Calculated properties

compound & space group & system & theory & remark & highest Γ-point phonon frequency [cm⁻¹] & measured \\
\hline
ordered Mg$_{0.6}$Hg$_{0.4}$Te & #160 & - & r2SCAN & without LO-TO splitting & 271 & - \\
tungsten dichloride dioxide & #26 & -1% biaxial strain in the (100) plane & r²SCAN+rVV10 & without LO-TO splitting & 1019 & - \\
tungsten monohydride & #194 & -1.5% biaxial strain in the (0001) plane & MACE-MPA-0 (machine-learned potential) & without LO-TO splitting & 1201 & - \\
4H-Ge & P63/mmc & -1.6% uniaxial strain along [11-20] & PBEsol & without LO-TO splitting & 291 & unstrained Ge (diamond cubic, Fd-3m): highest zone-centre phonon = 300.5 cm⁻¹ (300 K, micro-Raman spectroscopy) \\
SrB$_2$Te$_4$ & #66 & - & r2SCAN & without LO-TO splitting & 643 & - \\
K3F2Br & Immm & +3% uniaxial strain along [100] & SevenNet-0 (machine-learned potential) & without LO-TO splitting & 211 & - \\
NaCdP & P63/mmc & - & PET-OMAD-S (machine-learned potential) & without LO-TO splitting & 282 & - \\
Mo4SnGeC2 & P-6m2 & - & PET-MAD-S 1.6 (machine-learned potential) & without LO-TO splitting & 576 & - \\
GeBi4Te7 & P-3m1 & - & r²SCAN+rVV10 & without LO-TO splitting & 152 & - \\
AlLiCs$_2$F$_6$ & #164 & - & PBEsol & without LO-TO splitting & 666 & - \\
Ca3Tl3SeS2Cl3 & Cm & +1% uniaxial strain along [100] & r²SCAN+rVV10 & without LO-TO splitting & 252 & - \\
BaSr5SSe3Te2 & Cm & - & HSE06 & without LO-TO splitting & 191 & - \\
Al$_3$Ga$_4$PAs$_6$ & #160 & +3% uniaxial strain along [0001] & r2SCAN & without LO-TO splitting & 402 & - \\
tetragonal lanthanum vanadate & - & - & PBEsol & without LO-TO splitting & 870 & LaVO4 (monazite, P21/c): highest zone-centre phonon = 881 cm⁻¹ (infrared) \\
perovskite lanthanum lutetium oxide & - & +1% uniaxial strain along [100] & r2SCAN & without LO-TO splitting & 628 & - \\
AlAuHf & #216 & - & PBEsol0 & without LO-TO splitting & 274 & - \\
BaAgSi & P63/mmc & - & BLYP & without LO-TO splitting & 222 & - \\
Ga3Al2P2Bi3 & R3m & - & PBEsol & without LO-TO splitting & 342 & - \\
SiO2 & Cc & - & PBEsol & without LO-TO splitting & 1224 & SiO2 (P42/mnm): highest zone-centre phonon = 966.2 cm⁻¹ (Raman) \\
ordered Nb$_3$Mo$_{0.5}$W$_{1.5}$ & #38 & - & PBEsol & without LO-TO splitting & 246 & - \\
MgCd2HgTe4 & P2/m & - & r2SCAN & without LO-TO splitting & 187 & - \\
CuNiIrBa & #160 & - & PET-OMat-S (machine-learned potential) & without LO-TO splitting & 230 & - \\
Mn$_2$MgSe$_2$Te & #44 & - & PBEsol & not the ground state; without LO-TO splitting & 268 & - \\
V$_3$S$_2$ & #139 & - & rVV10 & without LO-TO splitting & 392 & - \\
RuBaAs & #129 & +2% biaxial strain in the (001) plane & PBEsol & without LO-TO splitting & 257 & - \\
LuScZnIn & I4/mmm & +1.5% biaxial strain in the (110) plane & PET-MAD-S 1.6 (machine-learned potential) & without LO-TO splitting & 189 & - \\
NbHfZrN$_3$ & #156 & -2.25% biaxial strain in the (0001) plane, other dimensions held & PET-OMat-S (machine-learned potential) & without LO-TO splitting & 560 & - \\
AlIn$_2$P$_2$Sb & #156 & - & r2SCAN & without LO-TO splitting & 353 & - \\
PdMoZr$_2$ & #123 & - & r2SCAN & without LO-TO splitting & 231 & - \\
CrB-type scandium monosilicide & #63 & -1% uniaxial strain along [010] & LDA & without LO-TO splitting & 403 & - \\
InAgAt$_4$ & #82 & -0.8% biaxial strain in the (001) plane & r2SCAN & without LO-TO splitting & 152 & - \\
In$_2$Zn$_3$O$_6$ & #160 & +3% biaxial strain in the (0001) plane, other dimensions held & r2SCAN & without LO-TO splitting & 620 & - \\